DFT results

We ran HSE06@PBE on Ba2LaNbO6 (space group C2/m, monoclinic) and found that its theoretical band gap is 5.0 eV. When Ba4Zn2AsPBi2 (space group Cm, monoclinic) is calculated with PBE0@PBE, the theoretical band gap is 1.5 eV. When the (0001) face of LuInO3 (space group R-3, rhombohedral) (9.8 Å film) is calculated with r²SCAN, the theoretical E_g^dir is 2.590 eV. When C49 titanium disilicide (space group Cmcm, orthorhombic) is calculated with GGA-PBE (remark: doubtful: it includes the strain energy of another functional's geometry), the ΔH_f is -0.6 eV/atom. Measurements on TiSi2 (Fddd) find a formation enthalpy of -160 kJ/mol (mass spectrometry). When the (100) surface of LiNO2 (space group Imm2) (9.9 Å film) is calculated with SevenNet-l3i5 (machine-learned potential), the surface energy is 0.0 J/m^2. We ran GGA-PBEsol on the Ga_Zn defect in Mg4ZnO5 (space group R-3m, rhombohedral) (1 in 4) (remark: doubtful) and found that its net magnetic moment of the simulation cell (spin only) is 0.125 μ_B and its largest local spin magnetic moment μ_spin is 0.044 μ_B. We ran GGA-PBEsol on the (11-20) face of LiNbO3-type zinc metagermanate (space group R3c, rhombohedral) (7.5 Å film) and found that its VBM depth below vacuum is 6.9 eV. When the neutral V_Pb defect in PbZnS2 (space group P63mc, hexagonal) (32-atom cell) is calculated with DFT-LDA, the net magnetic moment of the simulation cell (spin only) is 0.001 μ_B and the largest local spin magnetic moment μ_spin is 0.000 μ_B. We ran SevenNet-l3i5 (machine-learned potential) on the neutral Al_Li defect in alpha-lithium aluminate (64-atom cell, from the pure elements) and found that its E_f is 5.7 eV. We ran GGA-PBEsol on the (100) surface of Ga2AlP3 (space group I-4m2) (5.8 Å film) and found that its VBM depth below vacuum is 5.5 eV. We ran HSE06@PBE on the (100) face of InGaS2 (space group Pmn21, orthorhombic) (7.5 Å film) and found that its E_vac − E_CBM is 4.3 eV. When La4CuNiO8 (space group Cmmm, orthorhombic) is calculated with GGA-PBEsol, the atomic volume is 14 Å³ per atom. We ran rev-vdW-DF2 on MnFeTe2 (space group P-4m2, tetragonal) and found that its a-axis lattice constant is 3.650 Å, its c-axis length is 6.470 Å, its calculated density is 7.051 g/cm³, its average nearest-neighbor distance is 2.573 Å and its average interlayer spacing is 6.470 Å. When an ultrathin sheet of SnGeS4 is calculated with SCAN, the E_vac − E_CBM is 5.5 eV. We ran PBE0@PBE on KIF4 (space group Fmmm) and found that its theoretical width of the largest electronic gap close to E_F is 5.236 eV and its theoretical E_LUMO − E_HOMO is 5.236 eV. When InGaPAs (space group Cm, monoclinic) is calculated with GFN1-xTB (tight binding), the atomic volume is 24 Å³ per atom. We ran DFT-LDA on the (11-20) surface of InAlPAs (space group R3m) (6.1 Å film) and found that its E_vac − E_CBM is 5.1 eV. When Ni3O4 (space group Fd-3m) is calculated with PBE+U, the mean density of states in a window of roughly ±0.4 eV centred on E_F is 0.548 states/eV per atom. When the (10-10) face of CsTlI2 (space group P-3m1, trigonal) (4.5 Å film) is calculated with HSE06@PBE, the E_vac − E_CBM is 2.4 eV. We ran GGA-PBEsol on the neutral N_i defect in YScInN3 (space group P3m1, trigonal) (24-atom cell) and found that its theoretical width of the largest electronic gap close to E_F is 0.211 eV and its theoretical E_LUMO − E_HOMO is 0.000 eV. When Ga4C (space group R-3m, rhombohedral) is calculated with SevenNet-l3i5 (machine-learned potential), the bulk modulus B_0 is 49 GPa. When NbVSn2O8 (space group Immm, orthorhombic) is calculated with LAK, the magnetic moment is 0.2 μB per atom. When the Fe_Ni defect in VNiSi (space group F-43m, cubic) (12.5% Fe) is calculated with GGA-PBEsol, the net magnetic moment of the simulation cell (spin only) is 5.232 μ_B and the largest local spin magnetic moment μ_spin is 0.789 μ_B. We ran DFT-LDA on a sheet of 2H-WSSe (space group P63mc) (4 layers) (remark: doubtful) and found that its E_vac − E_F is 3.6 eV. We ran GGA-PBE on the (111) surface of cubic Ag2O (space group Pn-3m) (8.3 Å film) and found that its surface energy is 0.5 J/m^2. We ran HSE on ZnAl2O4 (space group I41/amd) and found that its theoretical width of the largest electronic gap close to E_F is 5.936 eV and its theoretical E_LUMO − E_HOMO is 5.936 eV. When the (10-10) face of hcp nickel (12.9 Å film) is calculated with SevenNet-l3i5 (machine-learned potential), the surface energy is 2.1 J/m^2. In the lab, Ni (Fm-3m) shows a mean surface energy of 1.9 J/m². When 3C-SiC (space group F-43m) is calculated with PET-MAD-S 1.6 (machine-learned potential), the polycrystalline longitudinal elastic wave velocity v_l is 11.61 km/s, the speed of sound (shear waves, polycrystal) is 7.316 km/s and the θ_D from the mean sound velocity is 1100 K. In the lab, it shows a longitudinal speed of sound of 11.2 km/s (cubic) and a Debye temperature of 1200 K (3C). In the lab, SiC (P63mc) shows a transverse speed of sound of 7.62 km/s (ceramic, pressureless sintered Regular Hexoloy, residual porosity, density 3.152 g/cm3, ultrasonic). We ran GGA-PBE on Ru5Rh (space group Pmm2) and found that its mean density of states in a window of roughly ±0.4 eV centred on E_F is 0.920 states/eV per atom. When Y substituting for Ca in CaHF (space group F-43m) (1 in 8) is calculated with WC, the net magnetic moment of the simulation cell (spin only) is 1 μ_B and the largest local spin magnetic moment μ_spin is 0.291 μ_B. We ran WC on a film with its surfaces parallel to the (110) planes of MnNi2 (about 8 Å thick, with Fe for the outermost Ni) and found that its E_vac − E_F is 4.2 eV. When the (11-20) face of InGaPSb (space group P3m1, trigonal) (6.3 Å film) is calculated with GGA-PBEsol, the E_vac − E_CBM is 4.5 eV.